{"formula": "A-type Y₂O₃", "sg": "P-3m1", "experiment": "Y2O3 (Ia-3): volume 14.81 Å³/atom (diffraction)", "xc": "LDA", "volume [Å³/atom]": 12.9}
{"formula": "Ni₂PdCoSi₈", "sg": "Cm", "xc": "LDA", "remark": "doubtful: it includes the strain energy of another functional's geometry", "energy of formation [eV/atom]": -0.47}
{"formula": "ordered Ga₁.₅In₀.₅BN₃", "sg": "P3m1", "xc": "vdW-DF-C09", "density of states within about 0.4 eV of the Fermi level [states/eV per atom]": 0.343}
{"formula": "LiNbO3-type TiNiO₃", "case": "-1% isotropic strain within the (0001) plane", "experiment": "TiNiO3 (R3c): a = 5.021, c = 13.84 Å (film, high-resolution X-ray diffraction); unstrained TiNiO3 (R-3): density 5.08 g/cm³", "xc": "r2SCAN", "lattice constant a [Å]": 4.955, "lattice constant c [Å]": 13.97, "density [g/cm³]": 5.184, "mean distance to the nearest neighbour [Å]": 1.890, "shortest distance from O to its first shell of neighbours [Å]": 1.860, "longest distance from O to its first shell of neighbours [Å]": 2.124}
{"formula": "ordered Hf₀.₅Zr₀.₅Sn₀.₅Si₀.₅O₄", "sg": "Pmmm", "xc": "PBEsol", "energy of formation [eV/atom]": -2.77}
{"formula": "AlB₃N₄", "sg": "Amm2", "case": "under 2 GPa", "xc": "r²SCAN+rVV10", "remark": "doubtful", "hole mass (harmonic mean over directions) [m_e]": 1.329}
{"formula": "KNa2PS4", "sg": "I-42m", "case": "on the lattice of KAg2PS4", "xc": "PBE", "elastic constant C11 [GPa]": 70.10, "elastic constant C12 [GPa]": 41.45, "elastic constant C13 [GPa]": 32.03, "elastic constant C33 [GPa]": 25.28, "elastic constant C44 [GPa]": 8.96}
{"formula": "Fe₃Mn", "sg": "C2/m", "xc": "r2SCAN", "density of states within about 0.4 eV of the Fermi level [states/eV per atom]": 0.944, "largest spin moment on one atom [μB]": 2.622}
{"formula": "Si2N2O", "sg": "Cmc21", "case": "+1.2% biaxial strain in the (010) plane", "experiment": "unstrained Si2N2O (Cmc21): volume 11.81 Å³/atom (diffraction)", "xc": "PBE", "volume [Å³/atom]": 12.3}
{"formula": "Ge₂Si", "sg": "I-4m2", "xc": "PBEsol", "remark": "without LO-TO splitting", "top optical phonon [cm-1]": 401}
{"formula": "AlPt₃", "sg": "Pm-3m", "case": "under uniaxial strain of -1.5% in the [110] direction", "xc": "revPBE", "density of states within about 0.2 eV of the Fermi level [states/eV per atom]": 0.649, "mean Fermi velocity [10⁵ m/s]": 3.906}
{"formula": "V₂Sn₂Te₅", "sg": "P-3m1", "case": "same cell size and shape as Ge₂V₂Te₅", "xc": "rVV10", "density of states within about 0.2 eV of the Fermi level [states/eV per atom]": 0.755, "spin polarisation near the Fermi level [%]": 91.02, "largest spin moment on one atom [μB]": 2.028}